evGW0@r2SCAN predicts that SnSi5N8 (I-4, tetragonal) has a theoretical minimum direct band gap of 5.460 eV.
DFT-HSE06 gives Be3MgSe4 (P-43m, cubic) ((001) biaxial strain, ε = +1.5%) a theoretical minimum direct band gap of 3.488 eV, a hole effective mass (harmonic mean over directions) of 0.472 m_0, an E_strain of 3.030 meV per atom and an average in-plane stress (σxx + σyy)/2 (tensile > 0) of 1.583 GPa.
DFT-r2SCAN gives SrMg2As2O8 (P-3) a theoretical minimum direct band gap of 4.431 eV.
HSE06+D3(BJ) gives SO3 (sulphur trioxide) (P2_1/c, monoclinic) (uniaxial strain ∥ [001]: -1%) a theoretical minimum direct band gap of 7.581 eV.
AM05 predicts that Pb3MgS3Se (R3m, rhombohedral) ((0001) biaxial strain, ε = +1.5%) has a theoretical minimum direct band gap of 0.520 eV.
DFT-HSE06 predicts that CaGe2O5 (P-1, triclinic) ((001) biaxial strain, ε = -0.75%) has a theoretical minimum direct band gap of 4.753 eV, an E_strain of 1.279 meV per atom and an average in-plane stress (σxx + σyy)/2 (tensile > 0) of -2.044 GPa.
MS2 predicts that Al3Ga2InN6 (P3m1, trigonal) ((0001) biaxial strain, ε∥ = -2.25%, ε⊥ = 0) has a theoretical minimum direct band gap of 1.220 eV.
DFT-PBEsol gives moganite (silicon dioxide) ((010) biaxial strain, ε = +1.6%) a theoretical minimum direct band gap of 5.789 eV. Experimentally, unstrained SiO2 (P42/mnm) has an optical gap of 8.75 eV (single crystal, 290 K, optical absorption threshold).
DFT-HSE06 predicts that BePb4S4Te (I4/m, tetragonal) has a theoretical minimum direct band gap of 1.765 eV.
DFT-HSE06 gives TlAuI4 (C2/m, monoclinic) a theoretical minimum direct band gap of 1.751 eV and a median optical transition energy of 5.488 eV.
DFT (LDA) predicts that Cd2MgCaBa2P2As2 (Cm, monoclinic) has a theoretical minimum direct band gap of 0.778 eV.
optB88-vdW gives Nb2FeCa3O9 (P-3m1, trigonal) a theoretical minimum direct band gap of 1.197 eV.
evGW0@r2SCAN gives SnGe11Si2 (R3m, rhombohedral) (at 6 gigapascals) (remark: doubtful) a theoretical minimum direct band gap of 0.811 eV.
DFT-PBEsol predicts that BaSnO3 (barium tin oxide) (P4/mmm, tetragonal) (using the BaTiO3 cell parameters) has a theoretical minimum direct band gap of 2.628 eV. When unstrained BaSnO3 (cubic perovskite, Pm-3m) is measured, the smallest direct gap is 3.57 eV (single crystal, 300 K, STEM-EELS).
DFT-PBEsol predicts that vacancy-ordered double perovskite cesium titanium(IV) iodide has a theoretical minimum direct band gap of 0.790 eV.
DFT-HSE06 gives rhombohedral LAO (R-3c, rhombohedral) (+4.5% shear deformation between [0001] and [11-20]) a theoretical minimum direct band gap of 4.907 eV and a median optical transition energy of 10.66 eV. Measurements on unstrained LaAlO3 (R-3c) find a band gap of 5.6 eV (single crystal, optical measurement).
DFT-r2SCAN gives Ag3GeF7 (R3m) (+3% uniaxial strain along [11-20], other dimensions held) a theoretical minimum direct band gap of 1.232 eV.
DFT (LDA) gives La2GeBr2 (P-3m1, trigonal) a theoretical minimum direct band gap of 0.334 eV.
DFT-HSE06 gives CO2 (carbon dioxide) (P4_2/mnm, tetragonal) (at 4 gigapascals) a theoretical minimum direct band gap of 9.261 eV.
rVV10 gives C18H22N2O4 (P-1, triclinic) a theoretical minimum direct band gap of 3.692 eV.
HLE17 predicts that SbAl4PAs4 (R3m, rhombohedral) (remark: doubtful: the gap is so narrow that the bands may be crossed or inverted) has a theoretical minimum direct band gap of 0.387 eV.
DD-r2SCANH predicts that C15H10O2 (P-1, triclinic) (at 1 gigapascals) has a theoretical minimum direct band gap of 3.277 eV.
B1WC predicts that NiRbCsH4 (I-4m2, tetragonal) has a theoretical minimum direct band gap of 2.841 eV.
DFT-r2SCAN predicts that AlCsS2 (R-3m, rhombohedral) has a theoretical minimum direct band gap of 2.926 eV.